When LuFe2Si2 (I4/mmm) is calculated with PET-OMat-S (machine-learned potential), the mean atomic volume is 14.4 Å³/atom.
When Hg₂CdS₃ (#36) is calculated with DFT (r2SCAN), the mean atomic volume is 25.8 Å³/atom.
We ran DFT (r2SCAN) on ordered Sr₁.₅Ca₁.₅Sn₅ (#5) and found that its mean atomic volume is 30.2 Å³/atom.
When AlCu₂Ni (#139) is calculated with DFT-PBEsol, the mean atomic volume is 11.6 Å³/atom.
Experiment gives VB2 (P6/mmm) a volume of 7.82 Å³/atom (diffraction). When hexagonal VB₂ is calculated with DFT-PBEsol, the mean atomic volume is 7.7 Å³/atom.
We ran DFT (LDA) on Tl3AsSeS2 (Cm) and found that its mean atomic volume is 25.5 Å³/atom.
We ran DFT-PBEsol on Ni₁₂CoMn₂ (#12) and found that its mean atomic volume is 10.5 Å³/atom.
We ran DFT-PBEsol on Co₄TaHf₂Ge₂Si₂ (#44) and found that its mean atomic volume is 13.6 Å³/atom.